We ran PET-OMat-S (machine-learned potential) on the WMn2B4(010) surface in Immm (film thickness 4.6 Å) and found that its specific surface energy is 3.06 J/m^2. When the scheelite-type LuVO4(001) surface in I41/a (film thickness 11.0 Å) is calculated with DFT-PBEsol, the specific surface energy is 0.77 J/m^2. We ran DFT-PBEsol on InGaAlSbAs2 in C2 and found that its enthalpy of mixing ΔH_mix from the Imm2 end members InGaAlSb3 and InGaAlAs3 is 10.80 meV per atom. When the D022-ordered CrNi3(100) surface (film thickness 3.5 Å) is calculated with DFT-PBEsol (remark: not the ground state), the density of electronic states g(E) within roughly 0.2 eV on either side of the Fermi level is 1.436 states/eV per atom, the DOS spin polarization near EF is 48.57 % and the maximum local spin moment is 2.394 μ_B. When Pb3Se2Te in C2/m is calculated with DFT-PBE, the a-axis lattice constant is 7.780 Å, the cell parameter along the b axis is 13.43 Å and the lattice constant c is 4.470 Å. When the zircon-type BNbO4(110) surface (film thickness 8.9 Å) is calculated with DFT-PBE, the mean nearest-neighbour (NN) spacing is 1.575 Å, the film thickness measured between the outermost atomic centers is 8.433 Å and the closest atom–atom distance is 1.461 Å. When In2Ga2SSe3 in P3m1 is calculated with r2SCAN+D3(BJ), the average volume per atom is 26.2 Å^3/atom. We ran DFT-r2SCAN on a neutral native tantalum interstitial in Ta3NbN4O4 in Cm (36 atoms per supercell, pure elements as reference) and found that its formation energy is 1.67 eV. When HfTiGe2 in Amm2 is calculated with DFT-PBEsol, the average volume per atom is 17.0 Å^3/atom. When the K4HgP2(11-20) surface in R-3m (film thickness 11.2 Å) is calculated with HSE06@PBE, the ionization potential is 3.07 eV. We ran PBE0@PBE on Cs4TeSe5 in Cm and found that its calculated energy gap is 2.15 eV. We ran DFT-PBE on GaAl3N4 in Cm (remark: doubtful: it includes the strain energy of another functional's geometry) and found that its heat of formation is -1.20 eV per atom. We ran DFT-PBEsol on a neutral gallium vacancy (next to 4 P) in In2Ga4P3Sb3 in Pmm2 (24 atoms per supercell, pure elements as reference) and found that its formation energy is 3.16 eV. When the hexagonal diamond Si(11-20) surface in P63/mmc (9.6 Å layer with hydrogen surface passivation) is calculated with PW91 (remark: doubtful: it includes the strain energy of another functional's geometry), the surface formation energy with respect to the bulk and H2 molecules is 0.038 J/m^2. We ran SevenNet-l3i5 (machine-learned potential) on a neutral iridium vacancy in rutile IrO2 (+0.75% biaxial (001) strain, 24-atom supercell, O-rich conditions) and found that its formation energy is 0.80 eV. When a tin dopant on a silicon site in B2 RuSi (1 out of 16) is calculated with DFT-PBE, the substitution energy is 2.21 eV. When the (110) surface of RbNaClI in P4mm (6.5 Å film) is calculated with PET-OMat-S (machine-learned potential), the specific surface energy is 0.09 J/m^2. When GeSi3 in Pmn21 is calculated with DFT-r2SCAN, the a-axis lattice constant is 3.869 Å, the cell parameter along the b axis is 6.392 Å, the lattice constant c is 6.690 Å, the volumetric mass density is 3.149 g/cm³, the mean nearest-neighbour (NN) spacing is 2.359 Å and the d_min (non-H atoms only) is 2.345 Å. Experiment gives bulk GeO2 (hexagonal, quartz type, P3121) a band gap of 6.6 eV. We ran HSE06@PBE on the α-quartz GeO2(0001) surface (film thickness 5.8 Å) and found that its calculated energy gap is 3.78 eV. When Ta2BP in R-3m is calculated with DFT-PBE (remark: doubtful: it includes the strain energy of another functional's geometry), the heat of formation is -0.64 eV per atom. We ran HSE06@PBE on the anatase-type ZrO2(110) surface (film thickness 8.5 Å) and found that its ionization potential is 7.56 eV. When a neutral arsenic vacancy (next to 3 Al and 1 Ga) in GaAlNAs in P3m1 (32 atoms per supercell, pure elements as reference) is calculated with PET-OMat-S (machine-learned potential), the formation energy is 1.01 eV. We ran DFT-PBE on a neutral barium vacancy in BaCd2P2 in P-3m1 (30-atom supercell) and found that its mean outward displacement of first-shell atoms from the defect site is 0.071 Å and its maximum host-atom displacement Δr_max is 0.097 Å. We ran DFT-PBE on CdZnSn2O6 in R3 (remark: doubtful) and found that its average high-frequency dielectric constant is 5.019 and its n_avg (long-wavelength limit, mean over directions) is 2.240. When the TaNbN(100) surface in P4/nmm (film thickness 4.7 Å) is calculated with DFT-PBE, the work function Φ is 3.84 eV. When BPS3O in P1 is calculated with DFT-PBEsol, the mean S–neighbor distance (2 nearest neighbors) is 1.995 Å. When Au2AgSn in P-6m2 is calculated with MACE-MPA-0 (machine-learned potential), the heat of formation is -0.03 eV per atom. When Zn substituting for Au (site 2 of 2) in Au3Cu3Sn2 in Amm2 (16.7% Zn) is calculated with LDA (VWN), the density of electronic states g(E) within roughly 0.4 eV on either side of the Fermi level is 0.291 states/eV per atom. We ran DFT-PBE on Pt2SSe2Te in Pm and found that its density of electronic states g(E) within roughly 0.4 eV on either side of the Fermi level is 0.293 states/eV per atom. In the lab, bulk Sn (I41/amd) shows a band gap of 0 eV (a metal, no gap). When a (100)-oriented surface of white tin (Sn) (film thickness 17.5 Å) is calculated with DFT-PBEsol, the calculated energy gap is 0.00 eV. We ran DFT (LDA) on the (001) surface of WMo2Si6 in Immm (19.2 Å film) and found that its work function Φ is 4.82 eV. We ran DFT-PBE on the (11-20) surface of CuPt-ordered InGaAs2 in R3m (4.2 Å film) (remark: doubtful: it includes the strain energy of another functional's geometry) and found that its specific surface energy is 0.39 J/m^2.